First-principles data

Crystal & Space group & System & Theory & Result & experimental value \\
\hline
HfTiO4 & Pmn21 & - & HSE06 & theoretical minimum direct band gap 3.084 eV & - \\
InGaPAs & Pmm2, #25 & - & MN15 & theoretical minimum direct band gap 2.371 eV & - \\
Ca2STe & R3m, #160 & - & TASK & theoretical minimum direct band gap 4.411 eV & - \\
GaAlN2 & P4/mmm, #123 & under 3 GPa pressure & mBJ & theoretical minimum direct band gap 3.897 eV & - \\
SnGe4Se4Te & R3m, #160 & +1.5% (0001) biaxial strain & TASK & theoretical minimum direct band gap 0.946 eV & - \\
MgCd2Be2Te5 & I-4m2, #119 & applied [001]–[110] shear of +1.12% & r²SCAN0 & theoretical minimum direct band gap 3.398 eV & - \\
InGaS3 & Cmc21 & +1.5% biaxial strain in the (010) plane, other dimensions held & HSE06+D3 & theoretical minimum direct band gap 2.835 eV; E_strain 4.318 meV/atom; direction-averaged in-plane stress σip (positive for tension) 2.088 GPa & unstrained InGaS3 (P61): band gap 2.73 eV (imaging spectroscopic ellipsometry) \\
BaTa2O6 & P-31m & -0.8% biaxial strain in the (0001) plane & DD-r²SCANH & theoretical minimum direct band gap 7.270 eV & unstrained BaTa2O6 (tetragonal, P4/mbm): band gap 3.8 eV \\